First-principles data

## WMo3S8 (space group P-6m2), +0.5% biaxial strain in the (0001) plane
PBE+D3(BJ) results
strain normal to the (0001) plane: -0.165 %

## Mg2Cu3O5 (space group Imm2)
optB88-vdW results
formation energy: -1.51 eV/atom

## Cs4CdPb3Br12 (space group Im-3m), +2.4% biaxial strain in the (001) plane, other dimensions held
GGA-PBEsol results
hole mass (harmonic mean over directions): 0.310 m_e
energy relative to the unstrained cell: 7.250 meV/atom
mean in-plane stress, positive in tension: 1.234 GPa

## Cd2SeTe (space group R-3m), on the lattice of Sn2SeTe
GGA-PBEsol results
density of states within about 0.2 eV of the Fermi level: 0.386 states/eV per atom
mean Fermi velocity: 3.856 10⁵ m/s

## HfSTe (space group P3m1), +1% uniaxial strain along [11-20]
r²SCAN results
density of states within about 0.2 eV of the Fermi level: 0.135 states/eV per atom

## NaAgO (space group P4/nmm)
GGA-PBEsol results
volume: 14.5 Å³/atom
experimental value: NaAgO (I-4m2): volume = 17.37 Å³/atom (diffraction)

## monoclinic tungstia (space group P2_1/c), +2% uniaxial strain along [100]
GGA-PBE results
energy relative to the unstrained cell: 1.682 meV/atom
uniaxial stress, positive in tension: 1.839 GPa

## Ga2Al2SbAs3 (space group Fmm2), at 4 GPa
PET-MAD-S 1.6 (machine-learned potential) results
volume: 23.0 Å³/atom

## WCoCu (space group P3_112)
MACE-MPA-0 (machine-learned potential) results
elastic constant C44: 46.61 GPa
Poisson's ratio (Hill average): 0.368
longitudinal speed of sound in a polycrystal: 4.895 km/s
transverse speed of sound in a polycrystal: 2.236 km/s
elastic Debye temperature: 320.9 K

## Al8Te2Se5S (space group Pm), +4.5% uniaxial strain along [100], other dimensions held
PBE+D3(BJ) results
calculated band gap: 0.86 eV

## BePdF6 (space group R-3)
GW (G₀W₀@PBE) results
calculated smallest direct gap: 3.735 eV

## Al3As2Sb (space group Imm2)
r2SCAN+rVV10 results
electron effective mass: 0.32 m_e

## CoNiAl2 (space group R3m)
EAM (force field) results
remark: doubtful: it relaxed to a cell whose proportions differ from the given one's by over 8%
volume: 13.7 Å³/atom

## Li2NaAs (space group Fm-3m)
GGA-PBE results
static dielectric constant: 17.4

## CrTaO4 (chromium(III) tantalate) (space group Pmn2_1), spins alternating (001) planes
GGA-PBEsol results
calculated band gap: 0.31 eV
experimental value: CrTaO4 (alloy, P42/mnm): band gap = 2.82 eV (UV-vis diffuse reflectance)

## Rb3NbSe4 (space group I-42m)
HSE06@PBE results
calculated band gap: 3.14 eV

## NaHF2 (sodium acid fluoride) (space group R-3m)
GW (G₀W₀@PBE) results
calculated smallest direct gap: 11.34 eV

## Cd2ZnTe3 (space group Cmc2_1), +1% biaxial strain in the (010) plane
GGA-PBE results
calculated band gap: 0.70 eV

## GaSn (space group P6_3/mmc)
WC results
density of states within about 0.2 eV of the Fermi level: 0.420 states/eV per atom
mean Fermi velocity: 11.13 10⁵ m/s

## MgI2 (magnesium diiodide), two-dimensional structure
rSCAN results
electron effective mass: 0.39 m_e

## Zr2SiN3 (space group P-3m1)
rev-vdW-DF2 results
remark: doubtful: the average over energy may be far from the value at the Fermi level itself, and can even change the other way
density of states within about 0.2 eV of the Fermi level: 0.352 states/eV per atom

## LiH (lithium hydride) (space group Fm-3m)
GGA-PBEsol results
static dielectric constant: 14.2
experimental value: static permittivity = 12.9 (table mostly at 300 K)

## rhombohedral barium metatitanate (space group R3m)
MACE-MPA-0 (machine-learned potential) results
shear modulus (Hill average): 49.02 GPa
Young's modulus (Hill average): 126.9 GPa
elastic constant C11: 230.6 GPa
elastic constant C12: 66.80 GPa
elastic constant C13: 30.62 GPa
elastic constant C33: 212.8 GPa
experimental value: BaTiO3 (P4mm): Young's modulus = 105 GPa (ceramic, poled, typical value); BaTiO3 (tetragonal, P4mm): shear modulus = 67 GPa (293 K, polycrystal average from single-crystal data)

## InBAs2 (space group P3m1)
DFT-LDA results
density of states within about 0.2 eV of the Fermi level: 0.174 states/eV per atom
mean Fermi velocity: 4.243 10⁵ m/s